Calculated properties

PbB4O7 (space group Pmn21) was studied in hybrid DFT (HSE06), where its theoretical band gap Eg equals 5.62 eV.
In the lab, Mn2CaO4 (Pbcm) shows a = 3.155, b = 9.988, c = 9.677 Å (293 K, diffraction, on the paper's own axes). Within vdW-DF2, marokite (Mn2CaO4) is found to have a cell parameter a of 3.283 angstrom, a lattice parameter b of 10.247 angstrom and a c of 9.836 angstrom.